DFT results

According to rVV10, ZrReSe3Te (space group P3m1, trigonal) (4 GPa) has a volume of 23.0 Å³/atom.

According to HSE03, Pb2GeSn (space group P3m1, trigonal) has a volume of 35.3 Å³/atom.

According to TM, LuSH (space group P-6m2, hexagonal) has a volume of 13.8 Å³/atom.

According to r2SCAN+rVV10, Pt3TeS2Se3 (space group Cm, monoclinic) has a volume of 21.3 Å³/atom.

At the DFT-r2SCAN level, KAlSeTe (space group I212121, orthorhombic) shows a volume of 32.7 Å³/atom.

At the DFT-HSE06 level, Pd4AuSn intermetallic (space group C2/m, monoclinic) (-1.5% strain applied along the [001] axis) shows a volume of 16.0 Å³/atom.

According to DFT-PBEsol, CmPd2 (space group Fd-3m, cubic) (remark: not the ground state) has a volume of 18.4 Å³/atom.

According to LDA+U, Er2BiN2 (space group I4/mmm) has a volume of 18.0 Å³/atom.

At the DFT (LDA) level, NbCo4Al intermetallic (space group F-43m, cubic) (+0.75% strain applied along the [001] axis) shows a volume of 11.5 Å³/atom.

At the DFT-r2SCAN level, scheelite-type CaMoO4 (+3% equibiaxial strain in (110)) shows a volume of 13.5 Å³/atom. In experiments on unstrained CaMoO4 (I41/a), the volume is 12.99 Å³/atom (298 K, diffraction).

At the DFT-PBEsol level, InGaNAs (space group Pmc21, orthorhombic) shows a volume of 18.6 Å³/atom.

At the rVV10 level, Ge3O4 (space group P21/c, monoclinic) shows a volume of 13.7 Å³/atom.

According to optB86b-vdW, Ni2PtAl3 intermetallic (space group Cmmm, orthorhombic) has a volume of 12.9 Å³/atom.

According to TM, Hf2BSe (space group R3m, rhombohedral) has a volume of 16.5 Å³/atom.

According to DFT (LDA), ReO3 (rhenium oxide) (space group P4/mmm, tetragonal) has a volume of 12.7 Å³/atom. Experiment gives ReO3 (Pm-3m) a volume of 13.02 Å³/atom (diffraction).

According to PET-MAD-S 1.6 (machine-learned potential), VRu2Zn intermetallic (space group P4/mmm, tetragonal) has a volume of 13.3 Å³/atom.

According to DFT-PBEsol, ZrNb3CN3 (space group Amm2, orthorhombic) has a volume of 11.0 Å³/atom.

According to r2SCAN+D3(BJ), γ-TiCu (+3% equibiaxial strain in (110)) has a volume of 14.3 Å³/atom. When unstrained TiCu (P4/nmm) is measured, the volume is 14.22 Å³/atom (diffraction).

At the DFT-PBEsol level, Na2InYI6 (sodium indium yttrium iodide) (space group R3, rhombohedral) shows a volume of 39.7 Å³/atom.

According to PET-MAD-S 1.6 (machine-learned potential), ZnSe (zinc selenide) (+1.5% strain applied along the [111] axis) has a volume of 22.9 Å³/atom. Experiment gives unstrained ZnSe (F-43m) a volume of 22.76 Å³/atom (diffraction).

At the HSE06+D3(BJ) level, orthorhombic CuGeO3 (-0.5% equibiaxial strain in (001)) (remark: not the ground state) shows a volume of 11.7 Å³/atom. In experiments on unstrained CuGeO3 (Pmma), the volume is 11.95 Å³/atom (diffraction).

At the WC level, Ba2ZrPbO6 (space group Fm-3m) (+1% uniaxial strain along [111]) shows a volume of 15.1 Å³/atom.

According to DFT-PBEsol, LaNbO4 (lanthanum niobium oxide) (space group I41/amd, tetragonal) has a volume of 16.2 Å³/atom. Experiment gives LaNbO4 (C2/c) a volume of 13.95 Å³/atom (diffraction).

According to HSEsol, Hf2Mn3Ir intermetallic (space group R-3m, rhombohedral) (-3% equibiaxial strain in (11-20)) (remark: not the ground state; doubtful) has a volume of 15.7 Å³/atom.

At the DFT (LDA) level, Ru3Mo3Al2 intermetallic (space group R32, rhombohedral) shows a volume of 14.0 Å³/atom.

According to GAM, ZrTi3C4 (space group I4/mmm) has a volume of 10.8 Å³/atom.

At the DFT-HSE06 level, ScPd2Ag intermetallic (space group P4/mmm, tetragonal) shows a volume of 16.4 Å³/atom.

At the DFT-PBEsol level, GeSi3 (space group R-3, rhombohedral) (-0.5% equibiaxial strain in (0001)) shows a volume of 18.5 Å³/atom.

According to DFT-PBEsol, B5N3Sb2 (space group Imm2, orthorhombic) has a volume of 10.7 Å³/atom.

According to MS2, PbCdSnS3 (lead cadmium tin sulfide) (space group P3m1, trigonal) (+0.75% equibiaxial strain in (0001)) has a volume of 23.7 Å³/atom.

At the GFN1-xTB (tight binding) level, SnSi4 (space group C2/m) shows a volume of 23.6 Å³/atom.

According to DFT-r2SCAN, TiZr3Pd2 intermetallic (space group P4mm, tetragonal) has a volume of 19.0 Å³/atom.